DFT (PBEsol) gives cubic nickel monosilicide (F4̄3m) (under 12 GPa) (remark: without LO-TO splitting) a highest zone-center phonon frequency of 436 cm⁻¹. In experiments on NiSi (Pnma), the highest zone-centre phonon is 398 cm⁻¹ (film, Raman scattering at room temperature).
DFT (r2SCAN) gives tetragonal TiHfSrBaO₆ (P4₂/mmc) a theoretical band gap of 2.83 eV.
DFT (LDA) predicts that B3 magnesium monosulfide has a bulk modulus of 58 GPa. Experiment gives MgS (Fm-3m) a bulk modulus of 78.9 GPa.
DFT (LDA) gives cubic GaMn₃ (Fm3̄m) a net magnetic moment of 0.02 μB per atom. Experimentally, GaMn3 (cubic D0_3, Fm-3m) has a saturation moment per atom of 0.133 μB (film, 300 K, on V-buffered MgO, possible atomic disorder).
DFT (LDA) gives Co7Ni (Pmm2) (+1.5% biaxial strain in the (001) plane, other dimensions held) a density of states within about 0.2 eV of the Fermi level of 0.889 states/eV per atom, a spin polarisation near the Fermi level of -66.56 % and a largest spin moment on one atom of 1.695 μB.
B3LYP predicts that GaAlN2 (P3m1) (at 0.5 GPa) has a theoretical band gap of 4.40 eV.
PET-OMat-S (machine-learned potential) gives orthorhombic ZnNaHBr₂ (Pmmm) (under 5 GPa) a volume of 18.3 Å³ per atom.
DFT (PBEsol) predicts that α-trimagnesium dibismuthide has a lattice constant a of 4.656 Å, a lattice constant c of 7.327 Å, a density of 5.925 g/cm³ and a mean distance to the nearest neighbour of 2.955 Å. Experimentally, it has a = 4.666, c = 7.401 Å (D5_2 (La2O3 type)) and a density of 5.945 g/cm³ (298 K).
DFT (PBE) gives rhombohedral thallium arsenic selenide (R3m) a hole mass (harmonic mean over directions) of 0.403 m_e.
DFT (r2SCAN) gives tetragonal barium zirconium oxide (P4mm) (lattice parameters set to PbZrO₃ values) a theoretical band gap of 3.67 eV. In the lab, unstrained BaZrO3 (Pm-3m) shows a band gap of 5.1 eV (powder, UV-vis diffuse reflectance).
DFT (PBE) predicts that rhombohedral TaLaBa₂O₆ (R3̄) (under 4 GPa) has a change in volume of -3.048 %.
r²SCAN+rVV10 gives tetragonal PdTaGe (P4/nmm) (remark: doubtful: it includes the strain energy of another functional's geometry) a formation energy of -0.20 eV per atom.